Computed values

* BaSrHfTiO6 (F-43m), +2.4% biaxial strain in the (110) plane: PET-OMat-S (machine-learned potential) total energy per atom referenced to zero strain 12.85 meV/atom, direction-averaged in-plane stress σip (positive for tension) 5.595 GPa
* cubic SrTiO3 (Pm-3m, #221), at 5 GPa: SevenNet-l3i5 (machine-learned potential) atomic volume 11.9 A^3/atom; vs experiment: SrTiO3 (Pm-3m) at ambient pressure: volume 11.91 Å³/atom (diffraction)
* Mg2H2O3, 2D form: DFT-PBEsol (remark: without LO-TO splitting) highest-frequency Γ mode without LO–TO splitting 3842 cm⁻¹
* WMoO6 (Pmm2), -2.4% biaxial strain in the (001) plane: DFT-PBE maximum first-shell W–neighbour separation r_max 1.889 Å, lattice strain Δd/d0 of the (001) planes 4.467 %
* ordered Mg0.375Cd0.625Te (Pm, #6): PW91 calculated min. direct gap 1.095 eV
* CsSr2AsCl2 (P-6m2, #187), shear strain of +2.25% between the [0001] and [1-100] directions: HSE06@PBE calculated min. direct gap 1.172 eV
* ordered Cd0.5Zn0.5S (P3m1, #156): DFT-PBE D_calc 4.364 g/cm³, average nearest-neighbor distance 2.411 Å, lattice constant a 4.006 Å, unit-cell edge length c 6.624 Å, avg. NN distance at the Zn site (4 neighbors) 2.404 Å
* CaCu5 (F-43m, #216): DFT-PBEsol atomic volume 13.9 A^3/atom